Computed values

Q: What does r2SCAN give for calcium sulfate (space group P6̄, #174)?
A: The volume is 12 Å³ per atom.
In the lab, CaSO4 (Cmcm) shows a volume of 12.76 Å³/atom (diffraction).

Task: estimate the r²SCAN+U result for Ca₂FeTcO₆ (space group R3̄, #148).
Answer: volume 11 Å³ per atom